DFT results

1. cubic GePb7 (P-43m, #215): WC (remark: doubtful: it includes the strain energy of another functional's geometry) formation energy from the elements 0.3 eV atom⁻¹
2. cubic CoNi2W (F-43m, #216): DFT (PBEsol) density of states N(E) averaged over approximately E_F ± 0.2 eV 1.130 states/eV per atom, mean carrier speed at the Fermi energy 2.005 10⁵ m/s
3. trigonal GaIn5P6 (P3m1, #156): PBE+D4 electron effective mass 0.07 m_e
4. hexagonal BeP2SY2 (P-6m2, #187): revTPSS electron effective mass 0.57 m_e
5. Ir2Pd2Si3Ge (Pm): DFT (PBE) calculated band-gap energy 0.0 eV
6. orthorhombic ordered AlP0.25As0.75 (Amm2, #38): GFN1-xTB (tight binding) (remark: without LO-TO splitting) highest-frequency Γ mode without LO–TO splitting 393 cm-1
7. V2S3Se (P-6m2), +3% biaxial strain in the (0001) plane: PBE+D3(BJ) cell volume per atom 18 A^3/atom
8. rhombohedral KNbSe3 (R3m, #160): MACE-MPA-0+D3(BJ) (machine-learned potential) (remark: without LO-TO splitting) highest-frequency Γ mode without LO–TO splitting 220 cm-1
9. tetragonal AsIn3Sb2 (I4/mmm, #139), -3% biaxial strain in the (001) plane: SevenNet-0 (machine-learned potential) cell volume per atom 27 A^3/atom
10. CoPtNi2Si4 (Pm): DFT (PBEsol) cell volume per atom 13 A^3/atom
11. LaCd (Pm-3m), on the lattice of LaZn: SevenNet-0 (machine-learned potential) (remark: without LO-TO splitting) highest-frequency Γ mode without LO–TO splitting 95 cm-1
12. La5Sb3 (P63/mcm): DFT (PBE) (remark: doubtful) density of states N(E) averaged over approximately E_F ± 0.4 eV 1.079 states/eV per atom
13. orthorhombic F5Fe4Se3 (Cmcm, #63): PBE+U (remark: not the ground state) net spin moment 1.3 Bohr magnetons per atom
14. ordered Al0.625Ga0.375Te0.5Se0.5, 2D sheet, +1.6% biaxial strain in its plane: HSE06@PBE (remark: doubtful) electron affinity χ 3.6 eV
15. YLaAl2Si2 (Imm2): DFT (PBE) cell volume per atom 22 A^3/atom
16. orthorhombic Nb2O8TaV (Cmm2, #35), -0.5% biaxial strain in the (001) plane: DFT (PBEsol) cell volume per atom 11 A^3/atom
17. rhombohedral As2Pb4S5Te2 (R-3m, #166): DFT-LDA cell volume per atom 25 A^3/atom
18. trigonal B5InN5P (P3m1, #156): DFT-LDA density of states N(E) averaged over approximately E_F ± 0.4 eV 0.275 states/eV per atom
19. cubic AuCoCuIn (F-43m, #216): DFT (PBE) density of states N(E) averaged over approximately E_F ± 0.2 eV 0.662 states/eV per atom, mean carrier speed at the Fermi energy 4.490 10⁵ m/s, DOS spin polarization near E_F -28.96 %, highest spin moment of any atom 0.599 μ_B
20. Ga2AlAs3 (P3m1): HSE06@PBE calculated band-gap energy 1.2 eV
21. 19H-CSi, +3% uniaxial strain along [0001]: MACE-MPA-0 (machine-learned potential) cell volume per atom 11 A^3/atom [experimental value: unstrained CSi (P3m1): volume 10.34 Å³/atom (diffraction)]
22. K2PbCuCl6 (Fm-3m), at 1 GPa: r2SCAN meta-GGA calculated band-gap energy 0.0 eV
23. gamma-InSe (R3m), +1% biaxial strain in the (0001) plane: PBE+D3(BJ) a-axis lattice constant 4.079 Å, cell length c 24.71 Å, calculated density 5.422 g/cc, mean distance to the closest neighbouring atom 2.671 Å, minimum first-shell distance around In 2.671 Å, longest In bond length in the first coordination shell 2.796 Å [experimental value: unstrained InSe (rhombohedral, R3m): a = 4 Å (X-ray diffraction), density 5.59 g/cm³]
24. monoclinic InSbTe3 (Cm, #8): PBE0 calculated min. direct gap 1.712 eV